We ran revPBE on sulvanite Cu3NbS4 and found that its volume per atom is 22 Å^3/atom. In experiments on Cu3NbS4 (P-43m), the volume is 20.80 Å³/atom (294 K, diffraction). When tellurobismuthite (Bi2Te3) is calculated with r2SCAN+D4, the volume per atom is 35 Å^3/atom. As measured, it has a volume of 33.87 Å³/atom (diffraction). We ran vdW-DF2 on B20 CrSi and found that its volume per atom is 13 Å^3/atom. Measurements on it find a volume of 12.33 Å³/atom (diffraction). We ran LAK on EuMnO3 (Pnma) and found that its volume per atom is 12 Å^3/atom. When EuMnO3 (Pnma) is measured, the volume is 11.67 Å³/atom (diffraction). When L12 Pd3Pb is calculated with HSEsol, the volume per atom is 16 Å^3/atom. Measurements on it find a volume of 16.16 Å³/atom (diffraction). When tetragonal Ta5Si3 is calculated with rev-vdW-DF2, the volume per atom is 16 Å^3/atom. In experiments on it, the volume is 15.76 Å³/atom (diffraction). We ran HSE on cubic perovskite KMnF3 (Pm-3m, no. 221) and found that its volume per atom is 15 Å^3/atom. When it is measured, the volume is 14.66 Å³/atom (190 K, diffraction). We ran r2SCAN-L on wurtzite MgTe (P63mc) and found that its volume per atom is 33 Å^3/atom. Measurements on it find a volume of 33.00 Å³/atom (diffraction). We ran GGA-PBE on Cr5B3 (I4/mcm, no. 140) and found that its volume per atom is 9 Å^3/atom. In the lab, it shows a volume of 9.91 Å³/atom (diffraction). When zinc-blende CdS (F-43m) is calculated with optB88-vdW, the volume per atom is 26 Å^3/atom. As measured, it has a volume of 24.81 Å³/atom (diffraction). When NdAlGe (I41md, no. 109) is calculated with optB88-vdW, the volume per atom is 22 Å^3/atom. When Bi2MnTe4 (R-3m, no. 166) is calculated with LDA, the volume per atom is 29 Å^3/atom. Experiment gives Bi2MnTe4 (R-3m) a volume of 31.69 Å³/atom (diffraction). When monoclinic SrAl2O4 is calculated with BLYP, the volume per atom is 15 Å^3/atom. In the lab, it shows a volume of 13.71 Å³/atom (diffraction). When BaCuSeF (P4/nmm, no. 129) is calculated with GGA-PBE, the volume per atom is 21 Å^3/atom. When Nb5Si3 (I4/mcm, no. 140) is calculated with PBE0, the volume per atom is 16 Å^3/atom. In experiments on it, the volume is 16.03 Å³/atom (diffraction). When tetragonal WB is calculated with RPBE, the volume per atom is 11 Å^3/atom. In the lab, it shows a volume of 10.27 Å³/atom (diffraction).